Benchmark for ZnCl2 (P42/nmc)

Lattice constant a
- calculated, r2SCAN+D3(BJ): 3.667 Å
- calculated, PBE+D3(BJ): 3.675 Å
- lab: 3.7 Å (X-ray diffraction)

Lattice constant c
- calculated, PBE+D3(BJ): 10.66 Å
- calculated, r2SCAN+D3(BJ): 10.61 Å
- lab: 10.6 Å (γ)
- lab: 10.67 Å (X-ray diffraction)

Density
- calculated, HSE06+D3: 3.18 g/cm³
- calculated, rev-vdW-DF2: 3.12 g/cm³
- calculated, r²SCAN: 3.02 g/cm³
- calculated, r2SCAN+rVV10: 3.2 g/cm³
- calculated, PBE+D3(BJ): 3.141 g/cm³
- calculated, r2SCAN+D4: 3.14 g/cm³
- calculated, r2SCAN+D3(BJ): 3.172 g/cm³
- lab: 3.09 g/cm³ (β, calculated from lattice parameters)